Compound	Space group	System	Functional	Result	experimental value
scheelite-type CaMoO4	I41/a	-	PET-OMATPES (a learned potential that was trained on r²SCAN), at its own relaxed structure and not DFT's	atomic volume 13 Å^3/atom	volume = 12.99 Å³/atom (298 K, diffraction)
γ-Ge3N4	-	-	DFT (PBE)	calculated bandgap 1.9 eV	-
Ta5Ge3	I4/mcm, tetragonal	-	HSE06, corrected for spin-orbit coupling	enthalpy of formation -0.5 eV/atom	-
AgI	F-43m, cubic	-	HSE06+D3	calculated bandgap 2.5 eV	band gap = 2.8 eV (zincblende)
Na2WO4	Fd-3m, cubic	-	revTPSS	enthalpy of formation -2.1 eV/atom	formation enthalpy = -1544.7 kJ/mol (single crystal, 298.15 K, solution calorimetry)
Rb2CuCl4	Cmce, orthorhombic	-	rev-vdW-DF2	G (polycrystalline average) 8.09 GPa; effective isotropic Young modulus Y 21.0 GPa; ν_iso 0.300; C11 45.2 GPa; C12 13.2 GPa; C13 12.9 GPa	-
β-Ga2O3	-	-	HSE06 hybrid DFT	lattice parameter along the a axis 12.278 angstrom; unit cell dimension b 3.042 angstrom; c 5.809 angstrom; β 103.83 degrees	a = 4.982, c = 13.433 Å (298 K, on the paper's own axes)
orthorhombic GeS	Pnma, orthorhombic	structure relaxed with r2SCAN+rVV10	HSE06 hybrid DFT	calculated minimum vertical gap between the valence and conduction bands 1.70 eV	smallest direct gap = 1.59 eV (single crystal, 295 K, photoreflectance)